PBE gives PrAs (Fm-3m) a formation energy from the elements of -1.51 eV atom⁻¹. In the lab, it shows a formation enthalpy of -73.4 kcal/mol (NaCl structure).
PBEsol gives NaVSi2O6 pyroxene a formation energy from the elements of -2.58 eV atom⁻¹.
revPBE+D3 gives orthorhombic Tb4GaSbS9 (Aea2) a formation energy from the elements of -1.70 eV atom⁻¹.
PBEsol gives rock-salt BaS (Fm-3m) a formation energy from the elements of -2.15 eV atom⁻¹. In the lab, it shows a formation enthalpy of -460 kJ/mol (298 K).
r2SCAN0 predicts that D03 Fe3Ga (Fm-3m) has a formation energy from the elements of -0.08 eV atom⁻¹.
PBE gives diopside (CaMgSi2O6) (C2/c) a formation energy from the elements of -2.91 eV atom⁻¹. In experiments on it, the formation enthalpy is -3206.2 kJ/mol (diopside, 298 K).
r2SCAN+D3 gives orthorhombic Ba3Dy2P4S16 (Pbcn) a formation energy from the elements of -1.40 eV atom⁻¹.
revPBE+D3 predicts that TiCoSn (F-43m) has a formation energy from the elements of -0.31 eV atom⁻¹.
r2SCAN0 gives EuZnGeS4 (Fddd) a formation energy from the elements of -1.19 eV atom⁻¹.
r2SCAN-L predicts that orthorhombic BaI2 (Pnma) has a formation energy from the elements of -2.00 eV atom⁻¹. In experiments on it, the formation enthalpy is -602 kJ/mol (298 K).
vdW-DF2 predicts that titanite (CaTiSiO5) (C2/c) has a formation energy from the elements of -3.33 eV atom⁻¹. In experiments on CaTiSiO5 (sphene), the formation enthalpy is -2596.6 kJ/mol, or -3.364 eV/atom (298.15 K).
RPBE predicts that olivine-type LiNiPO4 has a formation energy from the elements of -1.72 eV atom⁻¹.
MS2 predicts that AsI3 (R-3) has a formation energy from the elements of -0.17 eV atom⁻¹. As measured, AsI3 (R-3) has a formation enthalpy of -13.7 kcal/mol (298 K).
revTPSS gives cubic Tl2O3 (Ia-3) a formation energy from the elements of -0.68 eV atom⁻¹. In the lab, Tl2O3 (Ia-3) shows a formation enthalpy of -395 kJ/mol.
optB88-vdW gives orthorhombic ZrI3 (Pmmn) a formation energy from the elements of -0.98 eV atom⁻¹. Experiment gives ZrI3 (phase not stated) a formation enthalpy of -397.48 kJ/mol, or -1.0299 eV/atom (298 K).
HSE06 predicts that δ-HfN has a formation energy from the elements of -1.77 eV atom⁻¹. Experimentally, it has a formation enthalpy of -374 kJ/mol (298 K).
BEEF-vdW predicts that Cd2SiO4 (Fddd) has a formation energy from the elements of -1.86 eV atom⁻¹.
r2SCAN predicts that rutile ZnF2 (P42/mnm) has a formation energy from the elements of -2.58 eV atom⁻¹. As measured, it has a formation enthalpy of -764.4 kJ/mol (298 K, fluorine bomb calorimetry).
revPBE+D3 predicts that B20 RuGe (P213) has a formation energy from the elements of -0.38 eV atom⁻¹.
vdW-DF3-opt2 predicts that tetragonal UAs2 (P4/nmm) has a formation energy from the elements of -0.66 eV atom⁻¹. Experimentally, UAs2 (P4/nmm) has a formation enthalpy of -251 kJ/mol, or -0.8671 eV/atom (298 K).
r2SCAN-L gives CuAlTe2 (I-42d) a formation energy from the elements of -0.41 eV atom⁻¹.
PBE0 predicts that tetragonal Pb2MnO4 (P-421c) has a formation energy from the elements of -1.36 eV atom⁻¹.
LDA gives triclinic BaZnP2O7 (P-1) a formation energy from the elements of -2.73 eV atom⁻¹.
r2SCAN0 predicts that rocksalt LuN has a formation energy from the elements of -2.08 eV atom⁻¹. Experiment gives it a formation enthalpy of -339 kJ/mol (rock salt).
r2SCANh predicts that monoclinic CaAlSiN3 (Cc) has a formation energy from the elements of -1.54 eV atom⁻¹.
HSE06 gives orthorhombic CaGa2O4 (Pna21) a formation energy from the elements of -2.32 eV atom⁻¹.
B3LYP gives hexagonal BaSn5 (P6/mmm) a formation energy from the elements of -0.13 eV atom⁻¹.
BLYP predicts that Ba2YInTe5 (Cmc21) has a formation energy from the elements of -1.40 eV atom⁻¹.
PET-OMATPES (a learned potential that was trained on r2SCAN), at its own relaxed structure and not DFT's gives rhombohedral NiS a formation energy from the elements of -0.43 eV atom⁻¹. Experiment gives it a formation enthalpy of -82 kJ/mol (millerite, 298.15 K).
B3LYP gives cubic CdIn2S4 (Fd-3m) a formation energy from the elements of -0.73 eV atom⁻¹.
AM05 predicts that InI (Cmcm) has a formation energy from the elements of -0.41 eV atom⁻¹. In the lab, it shows a formation enthalpy of -0.6027 eV/atom (298 K).
LAK gives ErPt2 Laves phase a formation energy from the elements of -1.12 eV atom⁻¹. When it is measured, the formation enthalpy is -323.3 kJ/mol (powder, direct synthesis calorimetry).